DFT results

Al4NAs3 (Pmm2) (using the Ga4NAs3 cell parameters) was studied in r2SCAN (remark: without LO-TO splitting), where its highest Γ-point phonon frequency equals 619 cm-1. Within r2SCAN, TlBiSTe (R3m) (on the lattice of KBiSTe) (remark: without LO-TO splitting) is found to have a highest Γ-point phonon frequency of 176 cm-1. Within rVV10, Mo2TiS5Se (Cm) (using the Hf2TiS5Se cell parameters) (remark: without LO-TO splitting) is found to have a highest Γ-point phonon frequency of 396 cm-1. Within HSE06, Heusler MgPd2In (using the TiPd2In cell parameters) (remark: without LO-TO splitting) is found to have a highest Γ-point phonon frequency of 252 cm-1. RbAgSc2S4 (P-6m2) was studied in r2SCAN (remark: without LO-TO splitting), where its highest Γ-point phonon frequency equals 371 cm-1. As measured, GeO2 (rutile-type, P42/mnm) at ambient pressure has a highest zone-centre phonon of 873 cm⁻¹ (300 K, micro-Raman spectroscopy). CaCl2-type GeO2 (at 4.5 gigapascals) was studied in PBEsol (remark: without LO-TO splitting), where its highest Γ-point phonon frequency equals 841 cm-1. Within PET-OMat-S+D3(BJ) (machine-learned potential), BAlAs2 (Pmm2) ((001) biaxial strain, ε = +3%) (remark: without LO-TO splitting) is found to have a highest Γ-point phonon frequency of 616 cm-1. Experiment gives unstrained PbTe (Fm-3m) a highest zone-centre phonon of 31.69 cm⁻¹ (300 K, zone-centre TO phonon). Within PBEsol, PbTe (P63/mmc) (under uniaxial strain of -1.6% in the [11-20] direction) (remark: without LO-TO splitting) is found to have a highest Γ-point phonon frequency of 108 cm-1.